Formula, Space group, System, Method, Remark, Result, measured
6H-ZnS, P63mc, -, GLLB-SC, -, mean electron effective mass 0.20 m_e, ZnS (phase not stated): electron mass = 0.28 m_e (300 K)
PtNi2CoAl2, P4mm, -, DFT (PBE), -, formation energy -0.44 eV/atom, -
Ba2RuSnO6, P4/mmm, -, DFT (PBE), not the ground state, net magnetic moment 0.20 μB/atom, -
HfNbO4, "C2/m, monoclinic", -, MACE-MPA-0 (machine-learned potential), -, lowest optical phonon at the zone centre (negative if imaginary) -84.87 cm⁻¹, -
TiW, "Cmmm, orthorhombic", uniaxially strained by -3% along [010], EAM (force field), without LO-TO splitting, highest zone-center phonon frequency 285 cm-1, -
Ga6Al2N7P, "Cm, monoclinic", -, PET-OMat-S (machine-learned potential), -, volume 12.4 Å³/atom, -
ZrAlInC, "P-6m2, hexagonal", -, PET-OMat-S (machine-learned potential), -, volume 17.0 Å³/atom, -
LaSO, "Cmce, orthorhombic", (001)-plane biaxial strain: -2.25%, DFT (r2SCAN), -, lattice constant a 12.96 Å; lattice constant b 5.811 Å; lattice constant c 6.039 Å; density 5.463 g/cm³; mean distance to the nearest neighbour 2.277 Å; shortest distance from La to its first shell of neighbours 2.375 Å, "LaSO (Cmce): a = 13.215, b = 5.943, c = 5.938 Å (diffraction, on the paper's own axes)"
Cl, -, sheet, WC, -, density of states within about 0.4 eV of the Fermi level 0.413 states/eV per atom, -
HfV3O8, "Pm, monoclinic", -, DFT (PBEsol), -, density of states within about 0.4 eV of the Fermi level 0.339 states/eV per atom; spin polarisation near the Fermi level 82.17 %, -
TiNbS4, "Cmmm, orthorhombic", -, MACE-MPA-0 (machine-learned potential), -, lowest optical phonon at the zone centre (negative if imaginary) 49.65 cm⁻¹, -
TiNbN2, "C2/m, monoclinic", uniaxially strained by -1.5% along [010], PET-MAD-S 1.6 (machine-learned potential), -, "energy relative to the unstrained cell 2.241 meV/atom; uniaxial stress, positive in tension -4.638 GPa", -